DFT results

1. NiPt2Rh3Fe2 [No. 25]: MACE-MPA-0 (machine-learned potential) bulk modulus 215 GPa
2. C20H16Br2 [P-1], +0.8% biaxial strain in the (001) plane: HSE06+D3 unit cell dimension a 4.494 angstrom, length of lattice vector b 7.538 angstrom, c 12.43 angstrom, ρ 1.685 g/cm^3, ⟨d_NN⟩ 1.180 angstrom, shortest H–neighbor distance in the first coordination shell 1.082 angstrom
3. CaSrBa2Se3S [No. 12], C2/m order with 50% unlike pairs: TPSSh theoretical band gap E_g 2.68 eV
4. InCd2NaS4 [No. 121]: DFT-PBEsol ρ 3.987 g/cm^3, ⟨d_NN⟩ 2.509 angstrom, unit cell dimension a 6.033 angstrom, c 11.24 angstrom, Na-site bond length averaged over the 4 nearest neighbours 2.687 angstrom
5. Lu5CSe4 [No. 87]: DFT-PBEsol bulk modulus 92 GPa
6. Ga4Cu4Se7Te [No. 156]: r²SCAN+D3(BJ) DOS near E_F (about ±0.4 eV) 0.496 states/eV per atom
7. PdHf2N [No. 63]: MACE-MPA-0 (machine-learned potential) (remark: without LO-TO splitting) maximum zone-center phonon frequency (no LO-TO splitting) 403 cm-1
8. Cd3In4 [No. 166], at 1.5 GPa: optB88-vdW theoretical band gap E_g 0.00 eV
9. K3AlF6 [I4/m]: DFT-HSE06 theoretical minimum direct band gap 8.763 eV
10. SiPd2 [No. 139]: DFT-HSE06 theoretical band gap E_g 0.00 eV [observed: SiPd2 (P-62m): band gap 0 eV (a metal, no gap)]
11. Cd2Ga2O5 [R3m]: MACE-MPA-0 (machine-learned potential) lowest q = 0 optical phonon frequency ν_opt (minus sign if imaginary) 38.40 cm-1
12. V2Mo3 [No. 123]: SevenNet-l3i5 (machine-learned potential) bulk modulus 252 GPa
13. Bi3InSTe5 [No. 8]: DFT-r2SCAN hole conductivity effective mass (directional harmonic mean) 0.700 mₑ
14. Al3PtCo2 [No. 123]: rev-vdW-DF2 volume 12.5 Å³ per atom
15. TaRbCl6 [No. 166]: DFT-HSE06 electron effective mass m* 2.10 mₑ
16. Ga4Co4Fe4NbTa3 [No. 215], at 2 GPa: DFT-r2SCAN DOS near E_F (about ±0.4 eV) 0.481 states/eV per atom, spin polarization near the Fermi level 70.93 %, largest single-site spin moment (m_max) 0.713 μB
17. wolframite-type magnesium tungsten oxide, +1% biaxial strain in the (001) plane, other dimensions held: DFT (LDA) (remark: doubtful) hole conductivity effective mass (directional harmonic mean) 3.796 mₑ
18. Mo3TiS6Te2 [No. 156], +1.6% biaxial strain in the (0001) plane: r²SCAN+D3(BJ) unit cell dimension a 3.350 angstrom, c 25.00 angstrom, ρ 5.354 g/cm^3, ⟨d_NN⟩ 2.479 angstrom, shortest Te–neighbor distance in the first coordination shell 2.709 angstrom, longest Te bond length in the first coordination shell 2.713 angstrom
19. BiIn2P [No. 115]: SevenNet-0+D3(BJ) (machine-learned potential) (remark: doubtful: it relaxed to a cell whose proportions differ from the given one's by over 8%) polycrystalline shear modulus in the Voigt-Reuss-Hill approximation 7.70 GPa, VRH Young's modulus 21.74 GPa, C11 51.04 GPa, C12 31.69 GPa, C13 36.87 GPa, C33 57.15 GPa
20. C8H18As2O4 [No. 12]: DFT (LDA) (remark: doubtful) hole conductivity effective mass (directional harmonic mean) 3.656 mₑ
21. KCoO2 [R-3m]: DFT-r2SCAN volume 11.0 Å³ per atom [observed: KCoO2 (P4/nmm): volume 14.36 Å³/atom (diffraction)]
22. Ga2O2ClBr [Pmm2]: rev-vdW-DF2 electron effective mass m* 0.29 mₑ
23. HgCdBe6Se8 [No. 216]: HSE06+BSE optical reflectance for 589 nm light 21.91 %, refractive index at 589 nm 2.760
24. CaRuCuSi2 [I-4m2], -1% biaxial strain in the (001) plane: PET-OMat-S (machine-learned potential) volume 16.4 Å³ per atom
25. CrNi4Se8 [No. 216]: DFT-r2SCAN (remark: not the ground state) DOS near E_F (about ±0.4 eV) 0.545 states/eV per atom, spin polarization near the Fermi level 43.78 %, largest single-site spin moment (m_max) 3.427 μB
26. Ag5Se2Cl [No. 12]: mTASK electron effective mass m* 0.27 mₑ
27. RuCo2NiAl4 [P4/mmm]: DFT-r2SCAN magnetic moment per atom 0.11 Bohr magnetons per atom
28. VNbCl6 [No. 225]: DFT-r2SCAN DOS near E_F (about ±0.2 eV) 0.536 states/eV per atom, spin polarization near the Fermi level -99.30 %, largest single-site spin moment (m_max) 2.518 μB
29. Al3CrHg2O8 [No. 166]: MS-B86bl magnetic moment per atom 0.21 Bohr magnetons per atom
30. TiNb3C2Ge2 [No. 156]: r²SCAN+SOC DOS near E_F (about ±0.2 eV) 0.464 states/eV per atom
31. W2Mo2S5Te3 [P3m1], -2.4% uniaxial strain along [11-20]: HSE06+D3(BJ) theoretical band gap E_g 0.57 eV
32. RuCa2SbO6 [No. 12]: DFT-HSE06 (remark: doubtful: it includes the strain energy of another functional's geometry) E_form -2.06 eV atom⁻¹